Calculations on Pb6WO6(BO3)2 (Cmcm) with G0W0 with spin-orbit coupling yield a calculated bandgap energy of 3.70 eV.
Calculations on rhombohedral Al4C3 (R-3m) with rev-vdW-DF2 yield a cell volume per atom of 11.6 Å³/atom. When it is measured, the volume is 11.42 Å³/atom (diffraction).